InBi in #10, P2/m order with 42% unlike pairs by HSE06 => computed band gap 0.00 eV
Sr₂CuGaO₃S in #129 by r2SCANh => computed band gap 1.90 eV; vs measured: band gap = 2.43 eV (powder, diffuse reflectance)
Sr₂SnS₃ in #15 by HSE06 => computed band gap 2.62 eV
face-centered cubic Mo by HSE03 => computed band gap 0.00 eV; vs measured: Mo (Im-3m): band gap = 0 eV (a metal, no gap)
Mn₃Ni₂IrSi₆ in #12 by PBEsol => computed band gap 0.00 eV
ScGaAl₂P₄ in #12 by r2SCAN => computed band gap 0.00 eV
H3Se2 in P1 by r2SCAN => computed band gap 3.09 eV
CaBrCl in Cmmm by GW (G₀W₀@PBE) => computed band gap 7.72 eV
Nb3MoSi2 in Fmm2 by PBEsol => computed band gap 0.00 eV
BaAl₂ZrO₆ in #123 by LAK => computed band gap 2.12 eV
MoReSe₄ in #187 by LAK => computed band gap 0.00 eV
RbCrI3 in C2/m, spins alternating (001) planes by PBEsol => computed band gap 0.00 eV
CdPb2SnS4 in C2/m by LC-ωPBE (remark: doubtful: the step to a band edge, which was taken from another method's bands, may not hold here) => computed band gap 4.56 eV
TeF6 in Im-3m, at 6 GPa by GW (G₀W₀@HSE06) => computed band gap 11.03 eV
Ga2AlPAs2 in Imm2, -3% biaxial strain in the (010) plane, other dimensions held by HSE06@PBE => computed band gap 1.67 eV
Nb₅Se₄ in #87, +1.5% uniaxial strain along [100] by HISS => computed band gap 0.00 eV; vs measured: unstrained Nb5Se4 (I4/m): band gap = 0 eV (a metal, no gap)
Sr₂ScNbO₆ in #87, on the lattice of Sr2FeNbO6 by GW (G₀W₀@r2SCAN) => computed band gap 4.96 eV
Sn4Si3Ge in P3m1, +0.75% biaxial strain in the (0001) plane by HSE06 => computed band gap 0.67 eV
MgZr₄N₅ in #71, +1.5% biaxial strain in the (001) plane by vdW-DF-C09 => computed band gap 0.00 eV
AlVCl₄I₂ in #12 by CAM-B3LYP => computed band gap 5.43 eV
CoNiP in #129 by WC => computed band gap 0.00 eV
Nb3Au in P4/nmm, on the lattice of Nb3Cu by HSE06 => computed band gap 0.00 eV; vs measured: unstrained Nb3Au (Pm-3n): band gap = 0 eV (a metal, no gap)
La₂Pd₂Au₃ in #12, +1.5% biaxial strain in the (010) plane by vdW-DF-cx => computed band gap 0.00 eV
Ba6GaBiSb in P-6 by vdW-DF => computed band gap 0.00 eV